Calculated properties

[DFT (PBEsol)] rocksalt thallium chloride: Poisson's ratio (Hill average) = 0.355; vs experiment: TlCl (CsCl type, Pm-3m): Poisson's ratio 0.33 (300 K, Hill average from single-crystal constants, ultrasonic pulse)
[DFT (PBEsol)] TiSiC2 (space group No. 115): formation energy = -0.04 eV per atom
[LDA+SOC] rocksalt zirconium nitride, (001) in-plane biaxial strain of +3.6%: density of states within about 0.2 eV of the Fermi level = 0.344 states/eV per atom, mean Fermi velocity = 9.801 10⁵ m/s
[DFT (PBEsol)] ordered Ga0.5Al0.5N (space group No. 160), (0001) in-plane biaxial strain of -0.8%: hole mass (harmonic mean over directions) = 0.495 m_e, shear modulus (Hill average) = 111.5 GPa, Young's modulus (Hill average) = 283.3 GPa, elastic constant C11 = 396.1 GPa, elastic constant C12 = 132.5 GPa
[PET-OMAD-S (machine-learned potential)] L10 AuCu (space group P4/mmm): elastic constant C44 = 64.80 GPa, Poisson's ratio (Hill average) = 0.379, longitudinal speed of sound in a polycrystal = 3.701 km/s, transverse speed of sound in a polycrystal = 1.633 km/s, elastic Debye temperature = 226.7 K
[DFT (PBEsol)] rocksalt scandium monosulfide, under 2 GPa: volume = 16.7 Å³ per atom; vs experiment: ScS (Fm-3m) at ambient pressure: volume 17.23 Å³/atom (diffraction)
[DFT (PBEsol)] antifluorite sodium selenide (space group No. 225), +1.5% axial strain in the [001] direction: volume = 26.1 Å³ per atom; vs experiment: unstrained Na2Se (Fm-3m): volume 26.31 Å³/atom (diffraction)
[DFT (PBEsol)] RhNiAl2 (space group No. 123): elastic constant C13 = 161.6 GPa, elastic constant C33 = 246.0 GPa, elastic constant C44 = 123.2 GPa, Poisson's ratio (Hill average) = 0.304, longitudinal speed of sound in a polycrystal = 6.527 km/s, transverse speed of sound in a polycrystal = 3.461 km/s
[DFT (PBEsol)] ordered BeSe0.5S0.5 (space group No. 115), (1+1) SL: density = 3.454 g/cm³, mean distance to the nearest neighbour = 2.140 Å, lattice constant a = 3.528 Å, lattice constant c = 4.985 Å, mean distance from Se to its 4 nearest neighbours = 2.201 Å, mean distance from S to its 4 nearest neighbours = 2.120 Å
[DFT (PBEsol)] InBAs2 (space group No. 160): density of states within about 0.2 eV of the Fermi level = 0.132 states/eV per atom
[DFT (PBEsol)] Ga2CS (space group No. 194), cell parameters taken from Ti2CS: density of states within about 0.2 eV of the Fermi level = 0.213 states/eV per atom
[PBE+D3] lutetium (space group No. 194), under 1.5 GPa: density of states within about 0.2 eV of the Fermi level = 1.545 states/eV per atom, mean Fermi velocity = 3.416 10⁵ m/s
[rSCAN] HfSiC2 (space group No. 156): electron effective mass = 0.35 electron masses
[PET-OMAD-S (machine-learned potential)] xenotime-type lutetium arsenate (remark: without LO-TO splitting): highest zone-center phonon = 831 cm⁻¹; vs experiment: highest zone-centre phonon 905 cm⁻¹ (polarised Raman)
[WC] 2H-aluminum nitride, +2% equibiaxial strain in (0001), other strain components zero: hole mass (harmonic mean over directions) = 0.634 m_e
[DFT (PBEsol)] Y4BiAs3 (space group Pm-3m): shear modulus (Hill average) = 48.26 GPa, Young's modulus (Hill average) = 119.3 GPa, highest zone-centre vibration of the computed cell = 213.0 cm⁻¹, energy of mixing from YAs and YBi in the Fm-3m structure = 73.19 meV/atom, Poisson's ratio (Hill average) = 0.236, longitudinal speed of sound in a polycrystal = 4.659 km/s
[DFT (r2SCAN)] rhombohedral LaAlO3 (space group R-3c), at 12 GPa: volume = 10.3 Å³ per atom; vs experiment: LaAlO3 (R-3c) at ambient pressure: volume 11.05 Å³/atom (diffraction)
[HSE06@PBE] wurtzite ZnSe (space group P63mc), at 1 GPa: calculated smallest direct gap = 2.500 eV; vs experiment: ZnSe (wurtzite, P63mc) at ambient pressure: band gap 2.8 eV (0 K, direct)
[DFT (PBEsol)] ordered CdS0.5Se0.5 (space group No. 115), +1% axial strain in the [001] direction: lattice constant a = 4.199 Å, lattice constant c = 6.017 Å, density = 5.258 g/cm³, mean distance to the nearest neighbour = 2.562 Å, shortest distance from Se to its first shell of neighbours = 2.625 Å, longest distance from Se to its first shell of neighbours = 2.625 Å
[DFT-LDA] CdPbS2 (space group P-4m2): hole mass (harmonic mean over directions) = 0.753 m_e
[HSE06@PBE] AlBNP (space group No. 156): calculated band gap = 2.06 eV
[PBE+D3(BJ)] sellaite (magnesium fluoride), under 6 GPa: volume = 10.5 Å³ per atom; vs experiment: MgF2 (P42/mnm) at ambient pressure: volume 10.88 Å³/atom (diffraction)
[AM05] NbVB (space group No. 156): density of states within about 0.2 eV of the Fermi level = 0.784 states/eV per atom, mean Fermi velocity = 3.208 10⁵ m/s
[DFT (PBEsol)] Li2CuP (space group P63/mmc): formation energy = -0.58 eV per atom